We ran rev-vdW-DF2 on CdCl2-type CoCl2 in R-3m (-2.25% biaxial strain in the (0001) plane, other dimensions held) and found that its largest spin moment on one atom is 2.466 μB, its energy relative to the unstrained cell is 7.444 meV/atom and its mean in-plane stress, positive in tension is -2.392 GPa. Experimentally, unstrained CoCl2 (rhombohedral, R-3m) has an ordered moment of 3.1 μB (for Co, neutron diffraction).
We ran PBE on rhodochrosite (MnCO₃) (shear strain of +3% between the [0001] and [112̄0] directions) (remark: not the ground state) and found that its largest spin moment on one atom is 4.217 μB, its energy relative to the unstrained cell is 1.057 meV/atom and its shear stress is 1.069 GPa. As measured, unstrained MnCO3 (calcite, R-3c) has an ordered moment of 5 μB (for Mn).
We ran PBEsol on SrFe₂P₄O₁₄ in P1̄ (-3% equibiaxial strain in (001)) (remark: not the ground state) and found that its largest spin moment on one atom is 4.078 μB, its energy relative to the unstrained cell is 10.63 meV/atom and its mean in-plane stress, positive in tension is -4.307 GPa.
We ran r2SCAN on PdMn₃O₇ (palladium manganese oxide) in P2₁/m and found that its largest spin moment on one atom is 3.100 μB.
We ran PBEsol on CdMnTe2 in Cm (+1.5% biaxial strain in the (001) plane) and found that its largest spin moment on one atom is 4.140 μB, its energy relative to the unstrained cell is 2.850 meV/atom and its mean in-plane stress, positive in tension is 0.979 GPa.
We ran PBE+U on PdFe3F8 in P1 and found that its largest spin moment on one atom is 3.820 μB.
When alpha-Cr₂O₃ (10 GPa) is calculated with LDA, the largest spin moment on one atom is 2.701 μB. In experiments on Cr2O3 (R-3c) at ambient pressure, the ordered moment is 2.8 μB (for Cr, 4.2 K).
We ran LAK on Ba2BiIrO6 in Fm-3m and found that its largest spin moment on one atom is 1.247 μB.
We ran PBE on TaFeGe (tantalum iron germanide) in Pnma and found that its largest spin moment on one atom is 0.000 μB.
When a sheet of Ge₂MoCrSe₆ is calculated with PBE (remark: not the ground state), the largest spin moment on one atom is 3.053 μB.
We ran r2SCAN on delafossite PdCrO₂ (remark: not the ground state) and found that its largest spin moment on one atom is 2.861 μB. Measurements on it find an ordered moment of 2.2 μB (delafossite, single crystal, for Cr, 2 K, single-crystal neutron diffraction).
We ran HSEsol on AuCrO2 in C2/m and found that its largest spin moment on one atom is 2.843 μB.
When WMoZn₁₂ intermetallic in R3̄m (-4.5% biaxial strain parallel to (0001), zero out-of-plane strain) is calculated with PBE, the largest spin moment on one atom is 0.099 μB, the energy relative to the unstrained cell is 62.95 meV/atom and the mean in-plane stress, positive in tension is -14.81 GPa.
When cubic perovskite KNiF₃ (uniaxial ε_[110] = +2.4%, ε⊥ = 0) is calculated with PBE+U, the largest spin moment on one atom is 1.823 μB. Measurements on unstrained KNiF3 (cubic, Pm-3m) find an ordered moment of 2.2 μB (for Ni, 4.2 K).
We ran PBEsol on CeB6 in Pm-3m and found that its largest spin moment on one atom is 0.634 μB. In experiments on it, the ordered moment is 0.7 μB (CaB6 type, for Ce, 1.3 K).
When Cd₂Cr₃O₈ (cadmium chromium oxide) in P1̄ is calculated with PBE+U, the largest spin moment on one atom is 2.100 μB.
We ran r2SCAN on MnF₂ (manganese fluoride) in P4₂/mnm (using the NiF₂ cell parameters) and found that its largest spin moment on one atom is 4.537 μB. In the lab, unstrained MnF2 (rutile, P42/mnm) shows an ordered moment of 5 μB (for Mn).
When Y2MnSe4 in P3m1 (at 1.5 GPa) is calculated with PW91, the largest spin moment on one atom is 4.067 μB.
We ran AM05+U on Nd₂PdO₄ (neodymium palladium oxide) in I4/mmm and found that its largest spin moment on one atom is 2.878 μB.
When FePt2Ge2 in Cmcm is calculated with PBE, the largest spin moment on one atom is 2.570 μB.
When Mn21In2P6 in Fm-3m is calculated with PBE, the largest spin moment on one atom is 3.250 μB.
When Ru2Co in C2/c (on the lattice of Ru2Rh) is calculated with LDA (remark: doubtful), the largest spin moment on one atom is 0.959 μB.
When Sr₃CrAlO₆ (strontium chromium aluminum oxide) in R3̄c is calculated with r2SCAN, the largest spin moment on one atom is 2.820 μB.
We ran PBE on NiCO3 in R-3c (-0.5% biaxial strain in the (0001) plane) and found that its largest spin moment on one atom is 1.581 μB, its energy relative to the unstrained cell is 0.540 meV/atom and its mean in-plane stress, positive in tension is -1.473 GPa. In the lab, NiCO3 (R-3c) shows an ordered moment of 1.9 μB (for Ni, at 4.5 K, by neutron diffraction, on a powder).